DFT results

In experiments on C8H10 (P21/c) at ambient pressure, the volume is 9.18 Å³/atom (160 K, diffraction). C<sub>8</sub>H<sub>10</sub> (P2<sub>1</sub>/c, No. 14) (2 GPa) was studied in PET-OMat-S+D3(BJ) (machine-learned potential), where its atomic volume equals 7.6 Å³/atom.

Within DFT-r2SCAN, Cd2 Li2 Rb1 Te4 Tl1 (C222, No. 21) is found to have a CBM effective mass of 0.42 m_0.

CoTa (Pm-3m) was studied in SCAN (remark: not the ground state), where its near-Fermi-level density of states (DOS, window half-width ≈ 0.2 eV) equals 0.319 states/eV per atom, its average Fermi velocity equals 4.725 10⁵ m/s, its spin polarization around the Fermi energy equals 26.35 % and its largest local magnetic moment (spin contribution) equals 1.646 Bohr magnetons.

chalcopyrite magnesium silicon arsenide ([100]–[001] shear strain: +1.5%) was studied in TASK, where its strong-absorption onset (α = 10 μm⁻¹) equals 3.331 eV, its R(589 nm) equals 23.73 %, its index of refraction at 589 nm equals 2.899, its k at 589 nm equals 0.000, its index of refraction at 193 nm equals 1.896 and its k at 193 nm equals 2.462.

Gd1 P2 Sc1 (R-3m, No. 166) was studied in MACE-MPA-0 (machine-learned potential), where its atomic volume equals 21.0 Å³/atom.

Within DFT-HSE06, O5 Pd2 Y2 (P4<sub>2</sub>/m, No. 84) (using the Y<sub>2</sub>Co<sub>2</sub>O<sub>5</sub> cell parameters) is found to have a calculated energy gap of 3.30 eV.

Within vdW-DF-cx, Ba1 Ga2 O7 P2 (R32, No. 155) (remark: doubtful: the cell's symmetry or starting geometry may have kept it from a lower structure) is found to have a directional harmonic mean hole mass ⟨1/m<sub>h</sub>*⟩⁻¹ of 1.062 m_0.

Within DFT-r2SCAN, Br5 Ir1 Rb2 (P4/mmm, No. 123) (using the Cs<sub>2</sub>IrBr<sub>5</sub> cell parameters) (remark: doubtful: the cells may be in different spin or electronic states, so their differences needn't come from the stated change) is found to have a near-Fermi-level density of states (DOS, window half-width ≈ 0.2 eV) of 0.854 states/eV per atom.

Within DFT-HSE06, Ba4 O8 Ru1 Ti1 (Cmmm, No. 65) (uniaxially strained by -0.5% along [010]) is found to have an atomic volume of 15.2 Å³/atom.

Within DFT-PBEsol, Mn2 Pb1 S6 (P-31m, No. 162) (remark: not the ground state) is found to have a near-Fermi-level density of states (DOS, window half-width ≈ 0.2 eV) of 0.571 states/eV per atom, a spin polarization around the Fermi energy of 27.80 %, a VRH shear modulus G of 21.91 GPa, a Hill Young's modulus E<sub>H</sub> of 58.60 GPa, an elastic stiffness constant C<sub>11</sub> of 114.3 GPa and an elastic stiffness constant C<sub>12</sub> of 58.73 GPa.

Within MS2, Al3 In3 N3 P2 Sb1 (Pmm2, No. 25) is found to have a calculated energy gap of 0.00 eV.

Within PBEsol+DMFT, Mn2IrCo2PdGa2 (P-4m2) (+2.4% biaxial strain in the (001) plane, other dimensions held) is found to have a calculated energy gap of 0.00 eV.

Within DFT-r2SCAN, AlN (aluminium nitride) (F-43m, No. 216) ([110]–[001] shear strain: +1.5%) (remark: doubtful) is found to have a CBM effective mass of 0.37 m_0.

C15 HfNi<sub>2</sub> (Fd-3m, No. 227) was studied in v2-sregTM, where its near-Fermi-level density of states (DOS, window half-width ≈ 0.2 eV) equals 0.607 states/eV per atom.

Ni1 Pt7 (Fm-3m, No. 225) (uniaxially strained by -1% along [111]) was studied in DFT-PBEsol, where its net magnetization equals 0.23 μB/atom.

Ag4IrPtNi2Al8 (Fmm2) was studied in DFT-r2SCAN, where its R(589 nm) equals 54.49 %, its index of refraction at 589 nm equals 2.918, its k at 589 nm equals 3.209, its index of refraction at 193 nm equals 1.385 and its k at 193 nm equals 1.832.